Calculated properties

In experiments on Cs2TeI6 (Fm-3m), a = 11.72 Å (cubic). Calculations on Cs2TeI6 (space group Fm-3m) with revTPSS yield a lattice constant a of 11.904 Å.
Experiment gives LuSi (Cmcm) a = 4.15, c = 3.75 Å (on the paper's own axes). Calculations on LuSi (space group No. 63) with DFT-HSE06 yield a lattice constant a of 4.169 Å, a lattice constant b of 10.243 Å and a lattice constant c of 3.767 Å.
Experimentally, HgIn2Te4 (I-4) has a = 6.186, c = 12.37 Å (defect chalcopyrite (uncertain), 298 K). Calculations on defect chalcopyrite HgIn2Te4 (space group I-4) with RPBE yield a lattice constant a of 6.572 Å and a lattice constant c of 12.926 Å.
Experimentally, Sr(NO3)2 (Pa-3) has a = 7.83 Å (G2_1 type, cubic). Calculations on Sr(NO₃)₂ (space group No. 205) with RPBE yield a lattice constant a of 8.173 Å.
In experiments on K2ZnSn2Se6 (P4/ncc), a = 8.151, c = 19.57 Å (293 K, diffraction). Calculations on K₂ZnSn₂Se₆ (space group No. 130) with DFT-r2SCAN yield a lattice constant a of 8.290 Å and a lattice constant c of 19.695 Å.
Experiment gives Ta3N5 (Cmcm) a = 3.893, b = 10.264, c = 10.264 Å (diffraction, on the paper's own axes). Calculations on Ta3N5 (space group Cmcm) with optB86b-vdW yield a lattice constant a of 3.891 Å, a lattice constant b of 10.271 Å and a lattice constant c of 10.291 Å.
Experiment gives Li2BeF4 (R-3) a = 13.19, c = 8.87 Å (H1_3 type). Calculations on Li2BeF4 (space group R-3) with SCAN yield a lattice constant a of 13.226 Å and a lattice constant c of 8.830 Å.
When AuSn (P63/mmc) is measured, a = 4.322, c = 5.523 Å (NiAs type, 298 K). With rVV10, we obtain for δ-AuSn (space group P63/mmc) a lattice constant a of 4.447 Å and a lattice constant c of 5.771 Å.
When CdF2 (Fm-3m) is measured, a = 5.39 Å (cF12). Calculations on cubic CdF₂ with HSE06+D3 yield a lattice constant a of 5.378 Å.
Calculations on CaTaO2N (space group Pmc21) with DFT-HSE06 yield a lattice constant a of 7.783 Å, a lattice constant b of 5.561 Å and a lattice constant c of 5.666 Å.
Experiment gives YbS (Fm-3m) a = 5.68 Å. Calculations on rock-salt YbS (space group No. 225) with rVV10 yield a lattice constant a of 5.601 Å.
Measurements on CrP4 (C2/c) find a = 5.191, b = 10.76, c = 5.771 Å (on the paper's own axes). Calculations on CrP4 (space group C2/c) with SCAN yield a lattice constant a of 5.195 Å, a lattice constant b of 10.837 Å, a lattice constant c of 6.138 Å and a cell angle β of 112.93 degrees.
In experiments on ZnCr2Se4 (Fd-3m), a = 10.44 Å (spinel). With DFT-PBEsol, we obtain for spinel ZnCr₂Se₄ a lattice constant a of 10.391 Å.
Experimentally, V6O13 (C2/m) has a = 11.922, b = 3.68, c = 10.138 Å (on the paper's own axes). With r2SCAN+D4, we obtain for V₆O₁₃ (space group No. 12) a lattice constant a of 11.845 Å, a lattice constant b of 3.649 Å, a lattice constant c of 10.105 Å and a cell angle β of 100.75 degrees.
As measured, Na2Ga2GeS6 (Fdd2) has a = 12.405, b = 22.73, c = 7.274 Å (293 K, diffraction, on the paper's own axes). With r2SCANh, we obtain for Na₂Ga₂GeS₆ (space group No. 43) a lattice constant a of 12.573 Å, a lattice constant b of 22.635 Å and a lattice constant c of 7.323 Å.
When ErPt2 (Fd-3m) is measured, a = 7.575 Å (diffraction). With LAK, we obtain for ErPt₂ Laves phase a lattice constant a of 7.686 Å.
Experimentally, Cu2MnAl (Fm-3m) has a = 5.949 Å. Calculations on L21 Cu₂MnAl with optB86b-vdW yield a lattice constant a of 5.891 Å.
In the lab, CsNO3 (P31) shows a = 10.95, c = 7.716 Å (II (trigonal), 298 K). Calculations on CsNO3 (space group P31) with PBE0 yield a lattice constant a of 11.069 Å and a lattice constant c of 7.833 Å.
Experiment gives CaMgSi (Pnma) a = 7.476, b = 4.426, c = 8.301 Å (powder XRD, on the paper's own axes). Calculations on CaMgSi (space group No. 62) with r2SCANh yield a lattice constant a of 7.468 Å, a lattice constant b of 4.432 Å and a lattice constant c of 8.262 Å.
Experiment gives AsI3 (R-3) a = 7.215, c = 21.468 Å. Calculations on AsI₃ (space group No. 148) with MS2 yield a lattice constant a of 7.324 Å and a lattice constant c of 21.519 Å.
Experimentally, PtSi (Pnma) has a = 5.595, b = 3.603, c = 5.932 Å (diffraction, on the paper's own axes). With HSE06+D3, we obtain for MnP-type PtSi a lattice constant a of 5.547 Å, a lattice constant b of 3.513 Å and a lattice constant c of 5.891 Å.
When LuAl2 (Fd-3m) is measured, a = 7.743 Å (X-ray diffraction). With vdW-DF-cx, we obtain for C15 LuAl₂ a lattice constant a of 7.690 Å.
Experimentally, CsDyZnTe3 (Cmcm) has a = 4.384, b = 16.709, c = 11.619 Å (153 K, diffraction, on the paper's own axes). Calculations on CsDyZnTe3 (space group Cmcm) with DFT-r2SCAN yield a lattice constant a of 4.411 Å, a lattice constant b of 17.108 Å and a lattice constant c of 11.692 Å.
As measured, YCu2 (Imma) has a = 4.308, b = 6.891, c = 7.303 Å (diffraction, on the paper's own axes). With r2SCAN+D4, we obtain for YCu2 (space group Imma) a lattice constant a of 4.252 Å, a lattice constant b of 6.810 Å and a lattice constant c of 7.224 Å.